DFT results

We ran DFT (PBE) on SnSiO3 in R32 (remark: doubtful: the gap is so narrow that the bands may be crossed or inverted) and found that its calculated minimum direct band gap is 0.041 eV. We ran PBE+D3 on a 2D sheet of BiSbTe3 (+0.75% biaxial strain in its plane) and found that its E_vac − E_CBM is 3.80 eV. We ran DFT (PBEsol) on ZnTe (zinc telluride) in P6_422 (remark: without LO-TO splitting) and found that its maximum zone-center phonon frequency (no LO-TO splitting) is 203 cm-1. In the lab, ZnTe (zinc blende, F-43m) shows a highest zone-centre phonon of 177 cm⁻¹ (single crystal, 300 K, off-resonance Raman). We ran DFT (r2SCAN) on RbLi2PbSe4 in I4mm (remark: doubtful: it includes the strain energy of another functional's geometry) and found that its heat of formation is -0.89 eV per atom. When the Al-Cu compound Al2Cu in C2/m (-0.5% biaxial strain in the (001) plane) is calculated with DFT (r2SCAN), the a is 13.75 angstrom, the unit-cell edge length b is 2.758 angstrom, the length of lattice vector c is 4.668 angstrom, the ρ_calc is 4.623 g/cc, the mean NN distance is 2.597 angstrom and the shortest Al–X distance (X in the first shell) is 2.582 angstrom. As measured, unstrained Al2Cu (C16, I4/mcm) has a density of 4.357 g/cm³. We ran DFT (PBE) on B2 ZrRu in Pm-3m and found that its average DOS within approximately ±0.2 eV of the Fermi level is 0.319 states/eV per atom, its mean carrier speed at the Fermi energy is 6.569 10⁵ m/s, its VRH shear modulus G is 84.64 GPa, its isotropic Young's modulus in the Voigt–Reuss–Hill (VRH) scheme is 221.0 GPa, its elastic stiffness coefficient c11 is 342.0 GPa and its elastic stiffness coefficient c12 is 112.6 GPa. We ran DFT (PBE) on MnCo2Ni in Pmma (+2% uniaxial strain along [010]) and found that its volume is 11.1 A^3/atom. We ran r²SCAN+rVV10 on CrB-type VB and found that its average DOS within approximately ±0.2 eV of the Fermi level is 0.281 states/eV per atom and its mean carrier speed at the Fermi energy is 4.133 10⁵ m/s. We ran DFT (PBEsol) on LaSc5Al2O12 in Cm (on the lattice of LaY5Al2O12) and found that its calculated bandgap is 3.77 eV. When a 2D sheet of TiSe2 (titanium selenide) is calculated with GFN1-xTB (tight binding) (remark: doubtful: so small a gap may close between the k-points), the calculated bandgap is 0.02 eV. When the Ni-Al compound Ni3Al4 in C2/m is calculated with MEAM (force field) (remark: doubtful: it relaxed to a cell whose proportions differ from the given one's by over 8%), the VRH shear modulus G is 45.68 GPa and the isotropic Young's modulus in the Voigt–Reuss–Hill (VRH) scheme is 120.8 GPa. We ran DFT (PBE) on LiSrLaHf3O9 in P3m1 and found that its a is 5.822 angstrom, its length of lattice vector c is 7.274 angstrom, its ρ_calc is 7.101 g/cc and its mean NN distance is 2.112 angstrom. When Ga4TeSeS2 in P3m1 is calculated with optB86b-vdW, the heat of formation is -0.55 eV per atom. When a 2D sheet of TaTe2 (tantalum telluride) is calculated with DFT (PBE), the mean NN distance is 2.811 angstrom, the geometric thickness (center to center of the outermost atoms) is 3.661 angstrom, the a is 3.695 angstrom and the average distance from the Te site to its 3 nearest neighbors is 2.811 angstrom. When KCuVN2 (potassium copper vanadium nitride) in P-4m2 (-0.5% biaxial strain in the (001) plane) is calculated with DFT (PBEsol), the strain along the (001) plane normal is 0.232 %. When In2NP in P3m1 is calculated with PET-OMat-S (machine-learned potential), the volume is 21.0 A^3/atom. We ran GFN1-xTB (tight binding) on TiMo3S4Se4 in Pmm2 (remark: doubtful: the cell isn't fully relaxed) and found that its average DOS within approximately ±0.4 eV of the Fermi level is 0.376 states/eV per atom. When CsLiAu2Cl6 (cesium lithium gold chloride) in I-4m2 (at 3 GPa) is calculated with DFT (r2SCAN), the a is 7.079 angstrom, the length of lattice vector c is 10.37 angstrom, the ρ_calc is 4.774 g/cc, the shortest Cs–X distance (X in the first shell) is 3.550 angstrom, the d_max from Cs to its first coordination shell is 3.606 angstrom and the volume strain εV is -10.70 %. We ran LAK on GeMoCSn in R3m and found that its average DOS within approximately ±0.2 eV of the Fermi level is 0.800 states/eV per atom and its mean carrier speed at the Fermi energy is 4.409 10⁵ m/s. We ran DFT (PBE) on the Y-Fe-Cd compound Y5Fe5Cd in Cmcm and found that its magnetic moment is 0.00 μB per atom. When NaMgAs in P4/nmm (-0.75% uniaxial strain along [001]) is calculated with HSE06@PBE, the calculated bandgap is 1.67 eV. We ran DFT (PBE) on the Fe-Co-Pd compound Fe2CoPd in P4/mmm (-3% biaxial strain in the (001) plane) and found that its average DOS within approximately ±0.2 eV of the Fermi level is 0.863 states/eV per atom, its mean carrier speed at the Fermi energy is 3.120 10⁵ m/s, its DOS spin polarization near EF is -62.45 %, its maximum site-projected spin moment is 2.840 μB, its strain energy Es is 14.32 meV atom⁻¹ and its direction-averaged in-plane stress σip (positive for tension) is -5.618 GPa. When orthorhombic perovskite NaSbO3 (started as Pnma) is calculated with DFT (LDA), the calculated minimum direct band gap is 1.570 eV. Experimentally, NaSbO3 (ilmenite, R-3) has a band gap of 3.6 eV. When CsCl-type IrGa in Pm-3m is calculated with BLYP, the volume is 15.2 A^3/atom. When IrGa (Pm-3m) is measured, the volume is 13.55 Å³/atom (diffraction).